Calculated properties

According to PET-OMat-S (machine-learned potential), Sr3Zr3In2N2 [P-4m2] (+2.4% (001) biaxial strain) has a cell volume per atom of 24 A^3/atom.
Measurements on unstrained BaTiO3 (Pm-3m) find a volume of 12.89 Å³/atom (diffraction). According to PET-OMat-S (machine-learned potential), cubic BaTiO3 [Pm-3m] (-1.2% biaxial strain in the (111) plane) has a cell volume per atom of 13 A^3/atom.
According to PET-OMAD-S (machine-learned potential), bismuth antimonide [R3m] has a cell volume per atom of 32 A^3/atom.
At the SevenNet-0 (machine-learned potential) level, Ti3Co3GeSi2 [P-6] shows a cell volume per atom of 13 A^3/atom.
As measured, KZnP (P63/mmc) has a volume of 24.48 Å³/atom (diffraction). At the PET-OMat-S+D3(BJ) (machine-learned potential) level, KZnP [P63/mmc] shows a cell volume per atom of 24 A^3/atom.
At the PBE level, Ag3In3Sn2 [Pmm2] shows a cell volume per atom of 24 A^3/atom.
At the PET-OMat-S (machine-learned potential) level, TiV2NbSi8 [Pmm2] (-1% (001) biaxial strain) shows a cell volume per atom of 14 A^3/atom.
At the PET-OMat-S (machine-learned potential) level, MgZn2O3 [Cm] shows a cell volume per atom of 12 A^3/atom.
At the SevenNet-0 (machine-learned potential) level, FePd [Pm-3m] (remark: not the ground state) shows a cell volume per atom of 14 A^3/atom.
At the optB88-vdW level, Ta6AlSiC4 [P-6m2] shows a cell volume per atom of 13 A^3/atom.
At the PBE level, Pt5HgP [P4/mmm] (+3.6% biaxial strain in the (001) plane) shows a cell volume per atom of 17 A^3/atom.
According to PET-OMAD-S (machine-learned potential), Hf2Si2PBr [P4mm] has a cell volume per atom of 17 A^3/atom.
According to PBE, TaTi2RuSi4 [Pmmm] has a cell volume per atom of 15 A^3/atom.
At the MACE-MPA-0 (machine-learned potential) level, HfTiO2S2 [Cmmm] (at 12 GPa) shows a cell volume per atom of 14 A^3/atom.
According to PBE, MnFe2Ru2Ni7 [Pmmm] has a cell volume per atom of 12 A^3/atom.
According to PBE, Pd3Cu3Sn2 [R3m] has a cell volume per atom of 16 A^3/atom.